First-principles data

crystal  space group  case  theory  remark  work function Φ [eV]  expt.
Sb6SSe4Te4  -  Si substituting for Sb (site 3 of 4) in a sheet, 16.7% Si  HSE  doubtful: a missing or small moment may come from starting with too little spin, or none  4.90  -
Bi<sub>2</sub>InSbTe<sub>6</sub>  -  point defect Pb<sub>Bi</sub> (site 1 of 2) in a sheet, substituted fraction x = 1/4  GGA-PBE  doubtful  5.10  -
TiSSe  -  point defect Va<sub>Se</sub><sup>0</sup> in a sheet, 36-atom simulation cell  revPBE  doubtful  5.25  -
Mn  Fm-3m  (001) surface, 3.5 Å film  LDA  doubtful  4.75  Mn (I-43m): work function = 3.95 eV (mean of literature values)
hexagonal close-packed Pd (10-10)  -  18.8 Å slab  GGA-PBEsol  -  5.31  Pd (phase not stated): work function = 5.2 eV (approximate, in vacuum)
FeNiB<sub>2</sub> (1 0 0)  Pmn2<sub>1</sub>  7.7 Å slab  GGA-PBE  doubtful  5.09  -
Mn<sub>2</sub>GaB (0 1 0)  Pmn2<sub>1</sub>  12.9 Å slab  GGA-PBEsol  -  4.50  -
Zr<sub>3</sub>CN<sub>2</sub> (0 0 1)  Immm  9.8 Å slab  GGA-PBE  -  2.56  -
FeCo2  -  (0001) film, about 12 Å thick ({111} on the underlying cubic axes)  GGA-PBE  -  4.89  -
L10 NiFe (1 1 0)  -  7.0 Å slab  GGA-PBEsol  -  4.75  -
PbSiGe<sub>2</sub> (11-20)  R3m  6.3 Å slab  GGA-PBEsol  -  4.69  -
TiAlC2  R-3m  (10-10) surface, 3.6 Å film  GGA-PBE  -  4.04  -
TaSiAs (1 0 0)  P4/nmm  8.8 Å slab  GGA-PBE  -  4.57  -
ordered Sn<sub>0.5</sub>Ge<sub>0.5</sub>Te<sub>0.25</sub>Se<sub>1.75</sub>  -  two-dimensional (2D) nanosheet  GGA-PBEsol  doubtful  5.48  -
2H-TaS2  P63/mmc  sheet, 3 layers  WC  -  5.98  TaS2 (P63/mmc): work function = 5.6 eV
bcc Au (0 0 1)  -  11.6 Å slab  PW91  -  4.99  Au (fcc, Fm-3m): work function = 5.47 eV (single crystal, (001) face)
Na<sub>6</sub>ZnGe<sub>2</sub> (0 1 0)  C2/m  7.8 Å slab  GGA-PBEsol  -  3.09  -
φ-AgIn2  I4/mcm  (101) surface, 4.4 Å film  PW91  -  3.85  -
TiMo<sub>2</sub> (0 1 0)  Fmmm  9.1 Å slab  GGA-PBE  -  4.53  -
SnBi  -  (001)-oriented film, film thickness ~10 Å  r²SCAN  -  4.07  -
SrCdSi<sub>3</sub> (1 0 0)  I4mm  7.0 Å slab  r²SCAN+D4  -  3.60  -
PdNi (0 0 1)  C2/m  8.6 Å slab  LDA  -  5.18  -
1T-NbSe<sub>2</sub>  -  two-dimensional (2D) nanosheet, 2-layer-thick film  r²SCAN  -  5.11  NbSe2 (P63/mmc): work function = 5.9 eV
HfNi<sub>2</sub>Si<sub>2</sub> (1 0 0)  I4/mmm  3.7 Å slab  GGA-PBE  -  4.54  -